| crystal | space group | case | functional | remark | theoretical smallest direct gap [eV] | experiment |
|---|---|---|---|---|---|---|
| Ba2CaMoO6 | Fm-3m | -1.5% biaxial strain in the (001) plane | HSE06@PBE | - | 3.966 | - |
| tungsten disulfide | - | two-dimensional (2D) nanosheet | SCAN | - | 1.949 | - |
| Al₂InN₃ | #156 | - | r²SCANh | - | 2.272 | - |
| Tl6VNbO8 | Amm2 | +0.8% biaxial strain in the (001) plane | DFT (PBE) | - | 2.209 | - |
| In2GaAl2P5 | Cm | +0.75% biaxial strain in the (100) plane | optB88-vdW | - | 1.768 | - |
| Ga₂BAl₃N₆ | #157 | - | HSE06@PBE | - | 4.772 | - |
| MgZnO2 | R-3m | +3% uniaxial strain along [0001] | PBE+D3(BJ) | - | 2.534 | MgZnO2 (alloy, P63mc): band gap 4.5 eV (film) |
| ilmenite-type magnesium metagermanate | - | at a pressure of 2.5 GPa | HSE06@PBE | - | 6.078 | MgGeO3 (Pbca) at ambient pressure: optical gap 5.68 eV (polycrystal, 295 K, diffuse reflectance) |
| Zn₂MgO₃ | #146 | - | DFT (PBEsol) | - | 1.425 | Zn2MgO3 (alloy, P63mc): band gap 3.99 eV (film, optical transmission) |
| Li2TaNbO6 | R-3 | at 4 GPa | DFT (PBE) | - | 3.029 | - |
| MgO | Fm-3m | +3% uniaxial strain along [111], other dimensions held | GW (G₀W₀@PBE) | - | 6.404 | unstrained MgO (rock-salt, Fm-3m): band gap 7.8 eV (approximate) |
| AlInPAs | #25 | uniaxial ε_[001] = +1%, ε⊥ = 0 | HSE06@PBE | - | 1.736 | - |
| MoHfLi₂O₆ | #146 | ε_[0001] = -1%, uniaxial | DFT (PBEsol) | - | 2.611 | - |
| CaLa4CdSe8 | I-4 | - | hybrid DFT (HSE06) | - | 2.163 | - |
| Zn₄PbSe₅ | #160 | - | DFT (PBEsol) | - | 1.118 | - |
| GeTi3O8 | C2 | - | DFT (PBE) | - | 3.491 | - |
| GeSiC2 | P3m1 | - | GLLB-SC | - | 3.676 | - |
| In2GaAs3 | Imm2 | +2% biaxial strain in the (001) plane | PBE0 | doubtful: the step to a band edge, which was taken from another method's bands, may not hold here | 0.629 | - |
| indium monosulfide | - | two-dimensional (2D) nanosheet, in the InSe lattice | HSEsol | - | 2.183 | - |
| PbHfBa₂O₆ | #123 | - | HSE06@PBE | - | 2.182 | - |
| InGa3AlN5 | Imm2 | - | r²SCAN+D3(BJ) | - | 1.536 | - |
| SnSi₅C₆ | #8 | -3% biaxial strain parallel to (001), zero out-of-plane strain | MS2 | - | 1.686 | - |
| zinc silicon nitride | #156 | - | HSE06@PBE | - | 2.071 | - |
| V₂BiTaLi₄O₁₂ | #146 | +0.8% isotropic strain within the (0001) plane | r²SCANh | - | 2.692 | - |